DFT (PBEsol) gives rhombohedral VAlO₃ in R32, no. 155 an a-axis length of 4.919 Å, a c of 13.20 Å, a mass density of 4.538 g cm⁻³, a mean NN distance of 1.915 Å, a minimum distance from V to its nearest neighbors of 1.956 Å and a maximum distance from V to its first-shell neighbors of 2.057 Å. DFT (PBE) predicts that hcp osmium (ε_biax = +2% in the (11-20) plane) (remark: without LO-TO splitting) has a highest Γ-point phonon frequency of 184 cm^-1. r2SCAN meta-GGA gives trigonal YAl₂N₃ in P-3m1, no. 164 a K0 of 218 GPa. DFT (PBEsol) gives rhombohedral Zr₄WC₅ in R-3m, no. 166 (+3% axial strain in the [0001] direction) a mean lateral strain ε_lat of -0.720 %. DFT (PBE) predicts that MnP-type iron monoarsenide in Pnma, no. 62 (+2.4% (010) biaxial strain, out-of-plane dimension fixed) has a theoretical VBM–CBM gap of 0.00 eV. When unstrained FeAs (Pnma) is measured, the band gap is 0 eV (metallic, no gap). WC predicts that tetragonal La₃FeAl₂O₉ in P4/mmm, no. 123 has a total magnetic moment per atom of 0.16 μB/atom. r2SCAN+rVV10 gives orthorhombic AlB₃N₄ in Imm2, no. 44 (at p = 2 GPa) a theoretical direct band gap of 3.206 eV. DFT-LDA predicts that a sheet of CdMgCl4 has a CBM depth below vacuum of 4.24 eV. MACE-MPA-0 (machine-learned potential) predicts that CrC in Fm-3m (remark: without LO-TO splitting) has a highest Γ-point phonon frequency of 187 cm^-1. PBE+D3(BJ) gives an atomically thin sheet of CuAlI₄ (in-plane εxx = εyy = +0.5%) a CBM depth below vacuum of 4.26 eV. r2SCAN meta-GGA predicts that AlN in F-43m (+2% uniaxial strain along [001]) has a lowest optical phonon frequency at Γ (imaginary shown as negative) of 652.5 cm^-1, a mean electronic dielectric constant ε∞ of 4.270, a static refractive index n(0) averaged over directions of 2.066 and a signed birefringence (nε − nω) of -0.002. Experiment gives unstrained AlN (P63mc) a refractive index of 2.15 (at 413.3 nm). Experiment gives unstrained AlN (zinc blende, F-43m) an electronic permittivity of 4.2. DFT (PBEsol) predicts that hexagonal LuRu₃Si₂ in P6/mmm, no. 191 has an isotropic shear modulus μ (Hill approximation) of 87.74 GPa, a polycrystalline Young's modulus (Hill) of 230.2 GPa, a C11 of 288.1 GPa, a C12 of 132.9 GPa, a C13 of 169.4 GPa and a C33 of 333.9 GPa. DFT (PBE) predicts that hexagonal ScCdGe in P6₃mc, no. 186 (at the lattice parameters of ScAuGe) has an electronic DOS in a window of about ±0.2 eV centered on the Fermi energy of 0.577 states/eV per atom. PET-OMat-S (machine-learned potential) predicts that monoclinic Ir₂PtNiSi₄ in Pm, no. 6 (+2.4% axial strain in the [100] direction) has a V/N of 14.3 Å³/atom. PET-OMAD-S (machine-learned potential) predicts that NbZrN2 in P-6m2 has a lowest optical phonon frequency at Γ (imaginary shown as negative) of 160.3 cm^-1. DFT (PBE) predicts that m-zirconium oxide (+1% axial strain in the [010] direction) has a theoretical VBM–CBM gap of 3.67 eV. When unstrained ZrO2 (P21/c) is measured, the band gap is 5.5 eV.